Computed values

According to HSE06, BaCeAc₃O₇ (space group R3m) has a calculated minimum direct band gap of 2.67 eV. At the r²SCAN0 level, metaboric acid (space group Cc) shows a calculated band-gap energy of 10.0 eV. At the r2SCAN level, Hf₁₂Co₂Be₄Sn (space group Immm) (no spin) shows a density ρ of 11.62 g/cc, an atomisation energy per atom of 5.56 eV/atom and a total density of states (TDOS) at E_F of 0.769 per eV per atom. At the r2SCAN level, mercury(II) molybdate (space group C2/c) shows a density ρ of 7.24 g/cc, an E_compound − E_competing phases of -63 meV atom⁻¹ and an atomisation energy per atom of 4.47 eV/atom. At the r²SCAN+rVV10 level, Rb2Ge2O3 (space group I213) shows a density ρ of 4.36 g/cc, an E_compound − E_competing phases of 54 meV atom⁻¹ and an atomisation energy per atom of 4.24 eV/atom. At the DD-RSH-CAM with spin-orbit coupling level, YBS₃ (space group Pna2₁) shows a calculated band-gap energy of 3.7 eV. According to DD-r²SCANH with spin-orbit coupling, CsBeF₃ (space group Cmc2₁) has a calculated band-gap energy of 12.6 eV. At the HSE06 level, KSrBi (space group Pnma) shows a calculated band-gap energy of 1.3 eV. At the r2SCAN level, K₂CoO₂ (space group P2₁/c) shows a density ρ of 2.99 g/cc, an E_compound − E_competing phases of 18 meV atom⁻¹ and an atomisation energy per atom of 3.78 eV/atom. According to spin-polarised G₀W₀@r²SCAN, jacobsite (manganese ferrite) (start: r²SCAN) has an energy of the lowest unoccupied d state above the CBM (G0W0 from r2SCAN) of 0.00 eV. Experimentally, BaHI (P4/nmm) has a density of 4.8 g/cm³ (PbClF type, 298 K). According to PBE, barium hydride iodide (space group P4/nmm) has a density ρ of 4.97 g/cc, an E_compound − E_competing phases of -36 meV atom⁻¹ and an atomisation energy per atom of 3.06 eV/atom. At the r2SCAN level, Rb₂NaSnF₆ (space group Fm3̄m) shows a maximum local moment m_max of 0.17 μ_B, a saturation magnetization of 0.00 T and an energetic preference for ferromagnetism over the lowest-lying alternative ordering of -25.5 meV per magnetic atom. According to r2SCAN, CoNi₂In₃ (space group Cmmm) has a density ρ of 8.27 g/cc, an E_compound − E_competing phases of 88 meV atom⁻¹, an atomisation energy per atom of 3.64 eV/atom and a total density of states (TDOS) at E_F of 0.63 per eV per atom. At the r²SCAN+rVV10 level, silver metaborate (space group P2₁/c) shows a V/N of 12 Å³/atom. According to r2SCAN, LiInSiTe₄ (space group I4̄) has a density ρ of 4.80 g/cc, an E_compound − E_competing phases of 32 meV atom⁻¹ and an atomisation energy per atom of 2.99 eV/atom. At the PBEsol level, SrNi2GeP (space group P4/nmm) shows a net magnetic moment μ of 0.0 μB/atom. According to r²SCAN+D4, Bi₄Al₃I₁₃ (space group Cm) has an enthalpy of formation of -0.5 eV/atom. At the r²SCAN+U+rVV10 level, Rb2CoPdCl6 (space group Fm-3m) shows an enthalpy of formation of -1.4 eV/atom. In experiments on LiGeBO4 (I-4), the volume is 9.99 Å³/atom (diffraction). According to PBE, LiGeBO₄ (space group I4̄) has a V/N of 10 Å³/atom. According to r²SCAN+U, Ni3V2O8 (space group R-3m) has an enthalpy of formation of -1.9 eV/atom. In the lab, AgHgSI (Pmma) shows a volume of 29.06 Å³/atom (diffraction). According to r2SCAN, AgHgSI (space group P222₁) has a V/N of 30 Å³/atom. According to r2SCAN, double perovskite Ca₂LuNbO₆ has a density ρ of 5.77 g/cc, an E_compound − E_competing phases of -5 meV atom⁻¹ and an atomisation energy per atom of 6.60 eV/atom. According to r²SCAN+U fit to orders, Monte Carlo, MnFe2O3(OH)3 (space group Pmn21) (transition: Néel) has a Néel temperature from energy mapping of 331 K. At the r2SCAN level, Ni3Fe3Se8 (space group R-3m) shows a maximum local moment m_max of 3.53 μ_B, a saturation magnetization of 0.01 T, a magnitude of the spin polarisation of the Fermi-level density of states of 60 % and an energetic preference for ferromagnetism over the lowest-lying alternative ordering of -58 meV per magnetic atom.